{"compound": "Li23CuNb8O32", "space_group": "Cm", "method": "HSE06 hybrid DFT", "formation energy [eV/atom]": -2.45}
{"compound": "GaAg₆Mg₂", "space_group": "P4₂/mnm, tetragonal", "method": "r2SCAN+rVV10", "density [g/cm3]": 8.36, "ΔE vs. competing phases [meV atom⁻¹]": 0, "E_coh [eV/atom]": 2.96, "DOS at the Fermi level [per eV per atom]": 0.23}
{"compound": "LaAsO₃(111̄)", "space_group": "P2₁/m, monoclinic", "method": "HSE06, as a correction to r2SCAN+rVV10", "HSE06 ionization potential [eV]": 6.10, "depth of the HSE06 conduction band edge below the vacuum level at the most stable surface [eV]": 2.14}
{"compound": "CaZrN2", "space_group": "R-3m", "method": "r2SCAN meta-GGA", "formation energy [eV/atom]": -1.77}
{"compound": "CaHf2N3", "space_group": "Pnma", "method": "r2SCAN meta-GGA", "formation energy [eV/atom]": -1.78}
{"compound": "AlAsO4", "space_group": "I-4", "method": "r2SCAN's harmonic phonons, and in part a learned potential's expansion of a structure that it relaxed and DFT didn't", "ΔE_g(ZPR) with r²SCAN phonons [meV]": -856, "zero-point plus thermal band-gap renormalisation at room temperature (r²SCAN phonons) [meV]": -1190, "rate of band-gap change with temperature around 300 K, using r2SCAN lattice dynamics [meV/K]": -1.732}
{"compound": "2H-WSe₂", "method": "r2SCAN+D4", "compression modulus [GPa]": 49, "measured": "bulk modulus = 72 GPa"}
{"compound": "Pd₆Th₃As₅", "space_group": "Pmmn, orthorhombic", "method": "r2SCAN meta-GGA", "atomic volume [Å3/atom]": 19.3}
{"compound": "Au₃AgS₂(011̄5)", "space_group": "R3̄m, rhombohedral", "method": "r2SCAN meta-GGA", "surface energy σ [J/m²]": 0.40}
{"compound": "WCa₂O₅(001)", "space_group": "Pnma, orthorhombic", "method": "band alignment in G0W0 (on r2SCAN's bands)", "remark": "a learned potential puts a cut that couldn't be used 0.20 J/m² lower; the crystal distorts in a learned potential", "G0W0 ionization potential of the most stable surface [eV]": 5.98, "one-shot GW electron affinity at the most stable facet [eV]": 1.25}
{"compound": "La3Ni3Zn", "space_group": "Cmcm", "system": "(021) surface, no spin", "method": "DFT (PBEsol)", "surface energy σ [J/m²]": 0.98}
{"compound": "TmAgSi", "space_group": "P-62m", "method": "r2SCAN meta-GGA", "atomic volume [Å3/atom]": 19.2}
{"compound": "TiGa₄O₈", "space_group": "C2/m, monoclinic", "system": "point defect Naᵢ", "method": "the study of a defect (r2SCAN, against HSE06's band edges, with one trapped carrier's self-interaction removed)", "formation energy of the defect with the Fermi level at mid-gap, under growth conditions that favour it [eV]": -1.40, "midgap interstitial formation energy E_form relative to the elemental phase [eV]": -2.99}
{"compound": "BaDyCuTe3", "space_group": "Cmcm", "system": "(001) surface", "method": "r2SCAN meta-GGA", "surface energy σ [J/m²]": 0.45}
{"compound": "TcTi₇Zn₈N₁₆", "space_group": "P1, triclinic", "method": "r2SCAN meta-GGA", "modulus of elasticity in shear [GPa]": 54, "Young's modulus [GPa]": 145}
{"compound": "cubic ZrBaO₃(100)", "space_group": "Pm3̄m, cubic", "method": "HSE06, as a correction to r2SCAN+rVV10", "remark": "from the mean of two faces 1.6 eV apart", "HSE06 ionization potential [eV]": 5.44, "E_vac − E_C (HSE06) [eV]": 0.73}
{"compound": "CaNbO3", "space_group": "Pnma", "method": "DFT (PBEsol)", "modulus of elasticity in shear [GPa]": 79, "Young's modulus [GPa]": 207}
{"compound": "AlAgTe₂", "space_group": "I4̄2d, tetragonal", "method": "QSGW with the vertex", "QP energy gap at the vertex-corrected QSGW level [eV]": 2.45, "minimum vertical gap E_g,dir at the vertex-corrected QSGW level [eV]": 2.45, "measured": "band gap = 2.27 eV (chalcopyrite, 300 K), band gap = 2.27 eV (300 K, room-temperature measurement quoted from Tell et al.)"}
{"compound": "AlZnAsS", "space_group": "Pmn2₁, orthorhombic", "method": "r2SCAN+rVV10", "remark": "no self-trapped carrier was found", "stabilisation energy of the self-trapped hole relative to the delocalised hole [eV]": 0.00}
{"compound": "CaBiO3", "space_group": "R3", "method": "r2SCAN+rVV10", "density [g/cm3]": 6.72, "ΔE vs. competing phases [meV atom⁻¹]": 15, "E_coh [eV/atom]": 4.73}
{"compound": "Fe₇Mn₆(212̄)", "space_group": "P1̄, triclinic", "method": "r2SCAN meta-GGA", "surface energy σ [J/m²]": 2.09}
{"compound": "Ti₃Pb₂O₈", "space_group": "C2/m, monoclinic", "method": "r2SCAN+rVV10", "electron self-trapping energy [eV]": 0.34, "electron polaron level below the CBM [eV]": 0.98}
{"compound": "arsenopyrite-type RuSbS", "method": "evGW0 from r2SCAN", "evGW0 direct band gap [eV]": 1.54}
{"compound": "InAg₃Sr₂", "space_group": "Cm, monoclinic", "method": "r2SCAN+rVV10", "particle elongation (Gibbs–Wulff construction)": 1.13, "particle flatness (Wulff model)": 1.1, "relative area of the most exposed facet family in the Wulff construction [%]": 19, "⟨γ⟩_Wulff [J/m²]": 0.788, "energy of formation of a 5 nm nanocrystal [eV/atom]": -0.162, "Wadell sphericity of the Wulff polyhedron": 0.94}